crystal	space group	system	functional	remark	result	experiment
TaLaBa$_2$O$_6$	R$\bar{3}$, No. 148	(11$\bar{2}$0) biaxial strain, ε = -0.5%	PBEsol	doubtful: the cells may differ in a second way, such as a distortion that only some of them made, so their differences needn't come from the stated change	average electron effective mass 0.75 m0	-
Ni$_9$Y$_2$Mg	R3m, No. 160	(10$\bar{1}$0) biaxial strain, ε = -1.5%	r2SCAN	doubtful	strain energy per atom 4.887 meV atom⁻¹; average in-plane stress (tensile positive) -3.914 GPa	-
Zn$_4$Al$_6$Sr	P$\bar{6}$m2, No. 187	-	LDA	doubtful	DOS within ~0.4 eV of E$_F$ 0.370 states/eV per atom	-
GeSe$_3$	P2$_1$/m, No. 11	(001) biaxial strain, ε = -1.6%	HLE17	doubtful: so small a gap may close between the k-points	calculated electronic band gap 0.08 eV	GeSe3 (amorphous): optical gap 2.09 eV (film, PECVD, as-deposited, contains hydrogen, Tauc plot)
Ga$_2$Ru$_4$MnMg	P4/mmm, No. 123	-	GAM	doubtful	volume 14.1 Å3/atom	-
CuK$_5$As$_2$	R$\bar{3}$m, No. 166	-	r2SCAN	-	volume 30.8 Å3/atom	CuK5As2 (P63/mmc): volume 29.38 Å³/atom (diffraction)
Au$_2$Ni	C2/m, No. 12	pressure: 8 GPa	PBEsol	-	net magnetization 0.08 μ_B/atom	-
Cu2GeSe3	Cm	-	MACE-MPA-0 (machine-learned potential)	-	wavenumber of the lowest-lying optical phonon at the Brillouin zone centre (negative if imaginary) 43.18 cm^-1	-
FeLu$_3$O$_6$	Cmc2$_1$, No. 36	-	PET-OMat-S (machine-learned potential)	-	bulk modulus B$_0$ 146 GPa	-
ZrPb$_2$O$_2$Se$_2$	I4/mmm, No. 139	under uniaxial strain of +3% in the [110] direction, other dimensions fixed	DD-r2SCANH	-	calculated electronic band gap 1.98 eV	-
CdZnSSe	P63mc	-	PET-OMat-S (machine-learned potential)	-	volume 24.9 Å3/atom	-
C$_{15}$Bi$_2$O$_{15}$W$_3$	P$\bar{1}$, No. 2	pressure: 2 GPa	vdW-DF3-opt2	doubtful: the cell isn't fully relaxed	volume 15.0 Å3/atom	C15Bi2O15W3 (P-1) at ambient pressure: volume 17.61 Å³/atom (diffraction)
HgBaKSb	P$\bar{4}$3m, No. 215	-	N12-SX	-	median ħω of optical transitions 2.351 eV	-
87R-silicon carbide	-	+0.75% axial strain in the [1$\bar{1}$00] direction	HSE06	-	calculated minimum direct energy gap 4.078 eV; strain energy per atom 0.890 meV atom⁻¹; uniaxial stress (+ tensile, − compressive) 3.692 GPa	unstrained SiC (cubic, F-43m): smallest direct gap 6.0 eV (300 K)
cubic FeHfSr₂O₆	Fm-3m, No. 225	-	PBEsol+SOC	-	net magnetization 0.20 μ_B/atom	-
Al7As4Sb3	R3	-	mTASK	-	average electron effective mass 0.31 m0	-
Ti2Cu3	I4/mmm	+1% biaxial strain in the (001) plane	PBEsol	-	perpendicular strain ε$_⊥$ along the (001) normal -1.328 %	-
C12H10Br2ZnN2O4	P-1	on the lattice of C12H10Cl2ZnN2O4	DD-RSH-CAM	-	calculated electronic band gap 4.72 eV	-
Pt4Cd3Al	I4/mmm	-	HSE06	-	volume 16.4 Å3/atom	-
TiRuBi$_2$O$_6$	C2/m, No. 12	-	PBEsol	-	volume 12.3 Å3/atom	-
CuKF$_6$	R$\bar{3}$, No. 148	-	PET-MAD-S 1.6 (machine-learned potential)	-	wavenumber of the lowest-lying optical phonon at the Brillouin zone centre (negative if imaginary) 48.46 cm^-1	-
RhCoTiSi	Cmmm, No. 65	+2% (001) biaxial strain, out-of-plane dimension fixed	PBEsol	-	DOS within ~0.4 eV of E$_F$ 0.662 states/eV per atom; strain energy per atom 15.68 meV atom⁻¹; average in-plane stress (tensile positive) 9.983 GPa	-
MoHf$_3$C$_2$N$_2$	R$\bar{3}$m, No. 166	-	r2SCAN	-	calculated electronic band gap 0.00 eV	-
Bi$_2$LiK$_2$Rb$_3$	R$\bar{3}$m, No. 166	-	TASK	doubtful	reciprocal of the direction-averaged inverse hole effective mass 1.517 m0	-